First-principles data

r²SCAN gives Pd13B2 (P-1) a magnetic moment per atom of 0.00 μB/atom. r²SCAN gives HoFeC$_{2}$ (Amm2, No. 38) (remark: 4f moments left out) a magnetic moment per atom of 0.00 μB/atom. r²SCAN predicts that LaBiSe (P4/nmm) has a modulus of rigidity of 39 GPa and a tensile modulus of 95 GPa. r2SCAN with independent particles and HSE06's gap, at 470 nm predicts that Sr$_{3}$Al$_{3}$TaSi$_{2}$O$_{14}$ (P321, No. 150) (gap: HSE06, wavelength: 470, thickness: 500) has a n at 470 nm (for ħω < direct E$_{g}$) of 1.751 and a Δn at 470 nm (for hν < direct E$_{g}$) of 0.020. r²SCAN predicts that Mo$_{12}$Co$_{17}$ (R3m, No. 160) has a modulus of rigidity of 35 GPa and a tensile modulus of 100 GPa. strained cells' stresses (r2SCAN+rVV10) gives ordered Hg$_{0.25}$Zn$_{0.75}$Te (I$\bar{4}$2m, No. 121) (temperature: 600, bands: hse06, carriers: electrons, doping: 19) a longitudinal elastic constant supplied to AMSET of 79 GPa. r²SCAN gives double perovskite Ba$_{2}$LuSbO$_{6}$ a bulk elastic modulus of 149 GPa. r²SCAN gives LiMnN$_{2}$ (I$\bar{4}$2d, No. 122) an E$_{f}$ of -0.41 eV per atom. r²SCAN predicts that Cd$_{2}$ZnSe$_{2}$S (Imm2, No. 44) has a bulk elastic modulus of 58 GPa. r2SCAN, from the Fermi surface predicts that Mg$_{3}$Au$_{2}$ (I4/mmm, No. 139) has an average plasma frequency ω$_{p}$ of 7.69 eV. r²SCAN predicts that Mn$_{3}$FeGe$_{2}$ (Amm2, No. 38) has a magnetic moment per atom of 0.00 μB/atom. linear response in r2SCAN predicts that Sr$_{3}$Nb$_{4}$O$_{12}$ (Im$\bar{3}$, No. 204) has an electron-phonon mass enhancement parameter λ of 0.21. DD-r2SCANH with spin-orbit coupling gives Tl$_{6}$TeS$_{2}$ (P31m, No. 157) a minimum direct energy gap less the fundamental gap with the dielectric-dependent hybrid DD-r²SCANH of 0.18 eV. r2SCAN+rVV10 gives Tl$_{2}$Cu$_{2}$ZrTe$_{4}$ (C222, No. 21) a magnetic moment per atom of 0.00 μB/atom. r2SCAN+rVV10 predicts that Cu2MgSiS4 (Pmn21) has a highest AO figure of merit for longitudinal acoustic waves of 3.45 10⁻¹⁵ s³/kg, a maximum Brillouin figure of merit n⁷p²/(ρv) of 334.6 10⁻⁹ m² s/kg, an orientation-averaged dn/dp of 4.45 10⁻³ per GPa and a largest stress-optical coefficient of 18.2 per TPa. HSE06 predicts that Zn3Ga2Se6 (R3) has a magnetic moment per atom of 0.00 μB/atom. r²SCAN gives CuInSnSe4 (I-4) an ε$_{∞}$ (r2SCAN) of 9.21. a fit to the RPA's screening (on r2SCAN's bands) predicts that Er3ScS6 (P21/m) has a reciprocal screening length of 1.30 Å⁻¹. Boltzmann equation in r2SCAN+U predicts that NiGa2O4 (Imma) (remark: without scattering by spins) has a κ$_{L}$,max/κ$_{L}$,min at 300 K from the r²SCAN+U phonon BTE of 1.04, a r2SCAN+U BTE phonon thermal conductivity κ$_{ph}$ in the direction of poorest heat conduction at 300 K of 35.39 W/(m K) and a κ$_{l}$,avg at T = 300 K from r²SCAN+U of 35.99 W/(m K). In the lab, NiGa2O4 (alloy, Fd-3m) shows a thermal conductivity of 4 W/(m K) (film, 40 nm, 295 K, time-domain thermoreflectance). r²SCAN gives Ti(CO3)2 (P21/c) a volumetric mass density of 2.67 g cm⁻³, an energy relative to competing phases of 47 meV/atom and a cohesive energy E$_{c}$ of 6.08 eV per atom. r2SCAN+rVV10 predicts that MgBeSn$_{2}$P$_{4}$ (I$\bar{4}$, No. 82) has a volume per atom of 22.1 A^3/atom. r2SCAN+rVV10 predicts that SrSn3Se4 (Pm) has a bulk elastic modulus of 33 GPa. r2SCAN, from the Fermi surface gives La$_{2}$CoSb$_{4}$ (P$\bar{4}$m2, No. 115) an average plasma frequency ω$_{p}$ of 3.70 eV. a fit to the RPA's screening (on r2SCAN's bands) gives BaYCuS3 (Cmcm) a reciprocal screening length of 1.30 Å⁻¹.